Simulation summary

monoclinic ordered EuHf0.5Zr0.5P2 (space group P2/m) was studied in DFT (PBEsol) (remark: not the ground state), where its cell volume per atom equals 20.4 Å³/atom.
Within AM05, monoclinic KSePTe (space group Cc) (remark: doubtful: it includes the strain energy of another functional's geometry) is found to have a heat of formation of -0.39 eV atom⁻¹.
Within DFT (PBEsol), trigonal Al3N2As (space group P3m1) is found to have a heat of formation of -0.75 eV atom⁻¹.
monoclinic WOBr3 (space group C2/m) (uniaxially strained by +2% along [100]) was studied in r2SCAN+rVV10, where its longest center-to-vertex distance in the Br coordination polyhedron equals 2.642 Å.
ZnCN2 (space group R-3m) was studied in HSE06 hybrid DFT, where its calculated band gap equals 3.46 eV. Experimentally, ZnCN2 (I-42d) has a band gap of 4.32 eV (indirect gap).
Within r2SCAN meta-GGA, orthorhombic ordered SnSe0.6Te0.4 (space group Immm) is found to have a mass per unit volume of 6.152 g/cm³, an average distance from each atom to its closest neighbor of 3.045 Å, an a-axis lattice constant of 4.356 Å, a b-axis length of 6.185 Å, a unit cell dimension c of 21.75 Å and a mean bond length between the Sn site and its 6 nearest neighbours of 3.085 Å.
Within HSE06 hybrid DFT, FeB-type HfSi is found to have a cell volume per atom of 17.0 Å³/atom. In experiments on it, the volume is 16.97 Å³/atom (diffraction).
hexagonal HfTaAlC (space group P-6m2) was studied in MACE-MPA-0 (machine-learned potential), where its frequency of the lowest Γ-point optical mode (negative values denote imaginary frequencies) equals 53.34 cm^-1.
HfPtAuCu (space group I-4m2) was studied in PET-MAD-S 1.6 (machine-learned potential), where its elastic constant C44 equals 68.25 GPa, its Poisson's ratio (Voigt–Reuss–Hill average) equals 0.378, its longitudinal sound speed in the polycrystalline material equals 3.759 km/s, its transverse acoustic velocity v_T in polycrystalline form equals 1.663 km/s and its θ_D from the mean sound velocity equals 222.0 K.
Within HSE06 hybrid DFT, cubic Pd4SnBi (space group F-43m) is found to have a cell volume per atom of 18.4 Å³/atom.
Within B1WC, CaHfO3 (space group R-3) is found to have a calculated band gap of 6.45 eV.
Within HSE06 hybrid DFT, orthorhombic LaAu2Si2 (space group Fmmm) is found to have a calculated band gap of 0.00 eV.
cubic AgSn2 (space group Fm-3m) (-1.6% equibiaxial strain in (111)) was studied in vdW-DF (remark: without LO-TO splitting), where its ω_max(Γ) equals 111 cm^-1.
Within DFT-LDA, Ba2SrRuO6 (space group I4/m) (remark: not the ground state; doubtful: it includes the strain energy of another functional's geometry) is found to have a heat of formation of -2.59 eV atom⁻¹.
Within r2SCAN meta-GGA, monoclinic Hg3In3AsP2Se3 (space group Cm) is found to have a mass per unit volume of 6.545 g/cm³, an average distance from each atom to its closest neighbor of 2.553 Å, an a-axis lattice constant of 7.395 Å, a b-axis length of 12.81 Å, a unit cell dimension c of 7.488 Å and an interaxial angle β in the conventional cell of 109.2 °.
triclinic CdInAlSe3Te (space group P1) was studied in DFT (PBEsol) (remark: without LO-TO splitting), where its ω_max(Γ) equals 355 cm^-1.
Within r2SCAN meta-GGA, rhombohedral Li7TaO6 (space group R3) (-1.2% equibiaxial strain in (0001)) is found to have a cell volume per atom of 9.0 Å³/atom.
Within SCAN+rVV10, rhombohedral ordered Mg0.5Hg0.5O (space group R-3m) (uniaxially strained by +1% along [1-100]) is found to have a strain energy of 0.441 meV per atom and a σ (uniaxial, tension positive) of 1.381 GPa.
Y2VPt3 (space group R-3m) was studied in HSE12s, where its cell volume per atom equals 18.8 Å³/atom.
trigonal Cd3Hg3S2Se4 (space group P3m1) was studied in HSE06 hybrid DFT, where its heat of formation equals -0.53 eV atom⁻¹.
monoclinic Y2ScPt6Pd3 (space group C2/m) (-0.75% equibiaxial strain in (010)) was studied in HSE06 hybrid DFT, where its DOS near E_F (about ±0.4 eV) equals 0.494 states/eV per atom, its strain energy equals 1.963 meV per atom and its average in-plane stress (tensile positive) equals -2.441 GPa.
monoclinic VSn3S5Se3 (space group Pm) was studied in HISS, where its net magnetic moment μ equals 0.08 μB per atom.
rhombohedral Mg2TiGeO6 (space group R3) was studied in r2SCAN meta-GGA, where its bulk modulus equals 185 GPa.
Within r2SCAN meta-GGA, MgHf2Au3 (space group P4/mmm) (remark: without LO-TO splitting) is found to have an ω_max(Γ) of 234 cm^-1.
trigonal Mg3Sb2 was studied in B3LYP, where its calculated band gap equals 0.97 eV. In experiments on it, the band gap is 0.82 eV (hexagonal).
Within r2SCAN meta-GGA, Hg2Be4S3Se3 (space group P3m1) (remark: without LO-TO splitting) is found to have an ω_max(Γ) of 645 cm^-1.
trigonal Ca2SF2 (space group P-3m1) was studied in SevenNet-0 (machine-learned potential), where its cell volume per atom equals 17.8 Å³/atom.
Hf5AlC2 (space group P-6m2) was studied in HSE12s, where its DOS near E_F (about ±0.2 eV) equals 0.296 states/eV per atom.
LuAuO2 (space group P63/mmc) was studied in DFT (PBEsol), where its bulk modulus equals 133 GPa.
Within r2SCAN meta-GGA, trigonal ordered Mg0.25Hg0.25Zn0.5S (space group P3m1) is found to have an a-axis lattice constant of 3.932 Å, a unit cell dimension c of 13.05 Å, a mass per unit volume of 4.598 g/cm³ and an average distance from each atom to its closest neighbor of 2.387 Å.
monoclinic Cd3Sc3As3SeS2 (space group Cm) was studied in DFT (PBEsol) (remark: doubtful: it relaxed to a cell whose proportions differ from the given one's by over 8%), where its static ε_r equals 12.3.
Within r2SCAN meta-GGA, M'-YTaO4 (space group P2/c) (+1% equibiaxial strain in (100)) is found to have a cell volume per atom of 12.4 Å³/atom. Experimentally, unstrained YTaO4 (P2/c) has a volume of 12.21 Å³/atom (diffraction).